Computed values

CaYMgIn in F-43m, cubic by r²SCAN -> per-atom electron population of the occupied Y(4d) states 2.3, E_F-referenced center of mass of the occupied Y 4d partial DOS -1.62 eV, per-atom electron population of the occupied In(5s) states 1.4, E_F-referenced center of mass of the occupied In 5s partial DOS -5.75 eV, per-atom electron population of the occupied In(5p) states 3.2, E_F-referenced center of mass of the occupied In 5p partial DOS -1.83 eV
CaCoHf2N4 in Cmcm, orthorhombic by r²SCAN -> volume 12.2 Å^3/atom
Cs3PtP2 in C2/c, monoclinic by r²SCAN+rVV10 -> volume 33.9 Å^3/atom
HfRh in Pm-3m by r²SCAN -> volume 17.2 Å^3/atom; vs measured: volume 16.80 Å³/atom (diffraction)